When AlBAs2 (R3m) is calculated with PBEsol on HSE06 bands+SOC (remark: doubtful), the hole mobility at 300 K (mean over directions) is 632.4 cm²/(V s), the hole mobility at 300 K (in the basal plane) is 851.4 cm²/(V s) and the hole mobility at 300 K (along c) is 194.4 cm²/(V s).
We ran DFT (PBEsol) on zinc-blende BeS (F4̄3m, #216) (+2.4% axial strain in the [111] direction) (remark: without LO-TO splitting) and found that its top optical phonon is 572 cm-1.
We ran DFT (PBEsol) on B20 FeSi (under an applied pressure of 6 GPa) and found that its volume is 10 Å³/atom.
We ran DFT (PBE) on rock-salt ScSb ((110)-plane biaxial strain: +1%) and found that its volume is 26 Å³/atom. Measurements on unstrained ScSb (Fm-3m) find a volume of 25.05 Å³/atom (diffraction).
We ran SevenNet-l3i5 (machine-learned potential) on ScMgGe (P63/mmc) and found that its volume is 20 Å³/atom.
We ran DFT (PBEsol) on AgMo₃ (P4/mmm, #123) and found that its energy of formation is 0.4 eV/atom.
We ran DFT (PBE) on hexagonal close-packed Lu (+2% axial strain along [0001] at fixed cross-section) and found that its density of states within about 0.2 eV of the Fermi level is 1.790 states/eV per atom, its mean Fermi velocity is 2.865 10⁵ m/s, its energy relative to the unstrained cell is 3.555 meV/atom and its uniaxial stress, positive in tension is 1.722 GPa.
When ReP2 (P63/mmc) is calculated with DFT (PBE), the volume is 16 Å³/atom.
We ran DFT (PBEsol) on Be (P6₃/mmc, #194) and found that its elastic constant C44 is 165.4 GPa, its Poisson's ratio (Hill average) is 0.053, its longitudinal speed of sound in a polycrystal is 13.27 km/s, its transverse speed of sound in a polycrystal is 9.118 km/s and its elastic Debye temperature is 1487 K. Measurements on Be (P63/mmc) find a C44 of 160 GPa (single crystal, extrapolated to 0 K), a Poisson's ratio of 0.08 (I-70-A optical grade), a longitudinal speed of sound of 12720 m/s, or 12.72 km/s (hcp, 293 K), a transverse speed of sound of 8.98 km/s (ultrasonic) and a Debye temperature of 1000 K (hcp, moderate-temperature value).
When A15 Ta₃Sb is calculated with MS2, the density of states within about 0.4 eV of the Fermi level is 0.493 states/eV per atom.
When BSb (F-43m) is calculated with DFT (PBEsol), the density is 6.142 g/cm³, the mean distance to the nearest neighbour is 2.266 Å, the lattice constant a is 5.234 Å and the mean distance from the Sb site to its 4 nearest neighbours is 2.266 Å.
When AgCu2Al (P-3m1) is calculated with DFT (r2SCAN), the density of states within about 0.2 eV of the Fermi level is 0.248 states/eV per atom, the mean Fermi velocity is 8.427 10⁵ m/s, the shear modulus (Hill average) is 43.63 GPa, the Young's modulus (Hill average) is 117.3 GPa, the elastic constant C11 is 177.2 GPa and the elastic constant C12 is 104.6 GPa.
We ran RPBE on WTaN (P3m1, #156) and found that its volume is 13 Å³/atom.
We ran DFT (PBEsol) on bcc Na ((110)-plane biaxial strain: -0.5%) (remark: doubtful) and found that its volume is 36 Å³/atom. In experiments on unstrained Na (Im-3m), the volume is 37.98 Å³/atom (78 K, diffraction).
We ran DFT (PBEsol) on InP₃ (R3̄m, #166) and found that its density is 4.407 g/cm³, its mean distance to the nearest neighbour is 2.318 Å, its lattice constant a is 7.432 Å, its lattice constant c is 9.818 Å and its mean distance from the In site to its 6 nearest neighbours is 2.752 Å. In the lab, it shows a = 7.449, c = 9.885 Å (diffraction).
We ran DFT-LDA on InP and found that its volume is 25 Å³/atom. Experimentally, it has a volume of 25.27 Å³/atom (diffraction).